Crystal & Space group & System & experiment & Method & Remark & Result \\
\hline
tetragonal Bi$_{3}$Zn$_{4}$Sr$_{4}$AsF$_{4}$ & I4mm & - & - & SevenNet-0 (machine-learned potential) & - & average volume per atom 23.0 Å³ per atom \\
monoclinic SnO$_{2}$ & C2/m & - & SnO2 (cassiterite, P42/mnm): bulk modulus 218 GPa (isothermal) & MACE-MPA-0 (machine-learned potential) & - & bulk elastic modulus 127 GPa \\
AgHf$_{6}$Sb$_{2}$ & - & (10$\bar{1}$0) surface slab, roughly 13 angstroms thick, using the ordered phase's crystallographic axes & - & HSEsol & - & WF 4.09 eV \\
hexagonal GaCu$_{3}$Ca$_{2}$ & P6$_{3}$/mmc & (10$\bar{1}$0) facet, slab thickness = 13.8 Å & - & HSE & - & WF 2.36 eV \\
baryte (BaSO$_{4}$) & - & (0 0 1) facet, slab thickness = 3.6 Å & - & r²SCAN+D3(BJ) & - & computed bandgap 5.20 eV \\
Hf3ZrC2N2 & R3m & (11-20) surface, 6.5 Å film & - & HISS & - & WF 3.15 eV \\
trigonal PtTiS$_{4}$ & P$\bar{3}$m1 & Rh$_\text{Pt}$, 1 of 6 replaced & - & rVV10 & - & substitutional energy 0.01 eV \\
BaMg2 & P63/mmc & neutral Mg vacancy (6-fold site), 36-atom cell, Ba-rich & - & LDA & doubtful: it includes the strain energy of another functional's geometry & ΔE$_{f}$ 0.88 eV \\
BaSrSi & Pnma & (100) surface, 16.8 Å film & - & PET-OMat-S+D3(BJ) (machine-learned potential) & - & surface energy per unit area 0.60 J m-2 \\
Sn3Ge2Se10 & P-1 & neutral Sn interstitial, 30-atom cell, from the pure elements & - & SG4 & doubtful: it includes the strain energy of another functional's geometry & ΔE$_{f}$ -0.76 eV \\
ordered Ba$_{0.5}$Sr$_{0.5}$SeO$_{4}$ & R$\bar{3}$, No. 148 & oxygen-site nitrogen (N$_{\mathrm{O}}$) (3-fold site), on 1 of 32 sublattice sites & - & TASK & - & net spin magnetisation per cell 1.002 μB; largest atomic spin magnetic moment 0.647 μB \\
monoclinic Ni$_{2}$Pt$_{6}$Nb & C2/m & - & - & r²SCAN+rVV10 & - & mean density of states in a window of roughly ±0.2 eV centred on E$_{F}$ 0.908 states/eV per atom \\
triclinic Cu$_{5}$Pt$_{4}$Co & P$\bar{1}$ & (0 0 1) facet, slab thickness = 11.3 Å & - & vdW-DF-C09 & - & WF 5.16 eV \\
cubic AlCoIrHf & F$\bar{4}$3m & (1 1 0) facet, slab thickness = 4.3 Å & - & GGA-PBEsol & - & computed bandgap 0.00 eV \\
InSbTe$_{2}$ & - & As$_\text{Te}$ (5-fold site) in a sheet, 1 of 16 replaced & - & r²SCAN & - & mean density of states in a window of roughly ±0.4 eV centred on E$_{F}$ 0.313 states/eV per atom \\
monoclinic ZrSe$_{3}$ & P2$_{1}$/m & - & volume 23.89 Å³/atom (diffraction) & HSE06+D3 & - & average volume per atom 24.2 Å³ per atom \\